CsMg3CdP3 (No. 25), in the CsMg3CdAs3 lattice
functional: r2SCAN
shear modulus (Hill average): 15.58 GPa
Young's modulus (Hill average): 38.39 GPa
Poisson's ratio (Hill average): 0.232
longitudinal speed of sound in a polycrystal: 3.775 km/s
transverse speed of sound in a polycrystal: 2.230 km/s

Bi3RuMn2O9 (C2/m)
functional: PET-OMat-S (machine-learned potential)
lowest optical phonon at the zone centre (negative if imaginary): -185.1 cm⁻¹

In3Ga4P6As (No. 8)
functional: PET-MAD-S 1.6 (machine-learned potential)
lowest optical phonon at the zone centre (negative if imaginary): 60.16 cm⁻¹

Ti6InBi (No. 200)
functional: PBEsol
density of states within about 0.2 eV of the Fermi level: 1.621 states/eV per atom
shear modulus (Hill average): 31.79 GPa
Young's modulus (Hill average): 87.50 GPa
elastic constant C11: 208.6 GPa
elastic constant C12: 72.72 GPa
elastic constant C44: 18.06 GPa

HfSTe (R-3m)
functional: r2SCAN+rVV10
density of states within about 0.2 eV of the Fermi level: 0.181 states/eV per atom

In4GaAsSb4 (No. 44), +1.6% isotropic strain within the (001) plane
functional: PET-OMat-S (machine-learned potential)
energy relative to the unstrained cell: 2.881 meV/atom
mean in-plane stress, positive in tension: 0.848 GPa

VPd5Te (No. 123)
functional: r2SCAN
density: 9.940 g/cm³
mean distance to the nearest neighbour: 2.728 Å
lattice constant a: 3.978 Å
lattice constant c: 7.501 Å
mean distance from the V site to its 12 nearest neighbours: 2.769 Å

Li3GaH6 (No. 12)
functional: PBEsol
theoretical smallest direct gap: 2.156 eV

La2RhPt3Sn4 (No. 115)
functional: BEEF-vdW
remark: doubtful
density of states within about 0.2 eV of the Fermi level: 0.656 states/eV per atom

Hf2TiSe6 (No. 148)
functional: rMS-RPBEl
theoretical band gap: 0.20 eV

Hf4AlC2Se (P-6m2), +1.5% biaxial strain in the (0001) plane
functional: PBEsol
density of states within about 0.2 eV of the Fermi level: 0.195 states/eV per atom
energy relative to the unstrained cell: 6.889 meV/atom
mean in-plane stress, positive in tension: 4.763 GPa

La12PdAuIn4 (No. 189), -0.75% isotropic strain within the (0001) plane
functional: PBEsol
density of states within about 0.4 eV of the Fermi level: 1.198 states/eV per atom
energy relative to the unstrained cell: 0.528 meV/atom
mean in-plane stress, positive in tension: -0.416 GPa

Cu3PSe4 (No. 121)
functional: PBEsol
bulk modulus: 76 GPa

Ca4NiS6 (R-3c)
functional: r2SCAN
elastic Debye temperature: 353.4 K

Cu4Zr2Te5S (No. 8), +4.5% isotropic strain within the (001) plane
functional: r2SCAN
volume: 25.9 Å³ per atom

ilmenite NiTiO3
functional: HSE06
theoretical band gap: 4.07 eV

Li2Lu2Pd2SnSi (No. 160), in the Li2Lu2Pd2SiGe lattice
functional: r2SCAN
mean electron mass: 0.44 electron masses

AuNiPd2 (No. 156)
functional: PBEsol
net moment: 0.30 μB per atom

YScSe2O6F2 (No. 6), +0.8% isotropic strain within the (010) plane
functional: r2SCAN
lattice constant a: 4.287 Å
lattice constant b: 6.828 Å
lattice constant c: 6.478 Å
density: 3.743 g/cm³
mean distance to the nearest neighbour: 1.847 Å
shortest distance from Y to its first shell of neighbours: 2.142 Å

27H-SiC (No. 156), uniaxially strained by +1% along [11-20]
functional: PBEsol
energy relative to the unstrained cell: 1.469 meV/atom
uniaxial stress, positive in tension: 4.524 GPa

NbMo3 (No. 71)
functional: PBEsol
lowest optical phonon at the zone centre (negative if imaginary): 107.9 cm⁻¹

SrLiSn (No. 187)
functional: HSE03
theoretical band gap: 0.00 eV

RaPb2P2 (P-3m1)
functional: PBEsol
volume: 31.0 Å³ per atom

CsSnTe2 (No. 140)
functional: PBEsol
volume: 38.0 Å³ per atom

CaCrRh2 (No. 123)
functional: PBEsol
longitudinal speed of sound in a polycrystal: 5.069 km/s
transverse speed of sound in a polycrystal: 2.619 km/s
elastic Debye temperature: 347.8 K

Ag2GeS3 (No. 9), +1.5% isotropic strain within the (001) plane
functional: MN15
theoretical smallest direct gap: 3.115 eV
lab value: unstrained Ag2GeS3 (Cmc21): smallest direct gap 2.13 eV (powder, UV-vis diffuse reflectance)

Sb3S4 (R-3m)
functional: r2SCAN+D3(BJ)
density of states within about 0.2 eV of the Fermi level: 0.365 states/eV per atom

Ag7In (No. 47)
functional: r2SCAN
energy of formation: -0.01 eV per atom

ReSTe (No. 8)
functional: r2SCAN+rVV10
energy of formation: -0.21 eV per atom

C16H11BrO (No. 14), P = 1 GPa
functional: r2SCAN+D3(BJ)
remark: doubtful
mean electron mass: 7.58 electron masses

Al5P2AsSb2 (No. 160), ordering with R3m symmetry, 21% of pairs unlike
functional: HSE06
theoretical band gap: 0.87 eV

BaSr3O8 (No. 69), uniaxial ε_[001] = -3%, ε⊥ = 0
functional: G0W0+BSE
binding energy of the lowest direct exciton: 1.930 eV
refractive index at 589 nm with excitons: 1.724